Simulation summary

WMoS2Se2 [Pm, no. 6], substitutional vanadium impurity at the molybdenum site (site 2 of 2), substituted fraction x = 1/4 / r2SCAN+D3(BJ) (remark: doubtful: the moment doesn't fit the electron count, so bands are partly filled on this k-mesh) / net spin moment of the cell: 0.775 μB / largest spin moment on one atom: 0.368 μB
BaSiGe [I41md, no. 109] / optB88-vdW (remark: doubtful: it includes the strain energy of another functional's geometry) / energy of mixing from BaGe2 and BaSi2 in the I41/amd structure: 14.85 meV/atom
zirconium titanate [Pmc21, no. 26] / MACE-MPA-0+D3(BJ) (machine-learned potential) / shear modulus (Hill average): 22.84 GPa / Young's modulus (Hill average): 58.27 GPa; vs observed: ZrTiO4 (alloy, Pbcn): Young's modulus = 161 GPa (impulse excitation on ceramics of several porosities)
YScAl2N4 [Pmmm, no. 47] / PBE+D2 / energy of formation: -1.29 eV/atom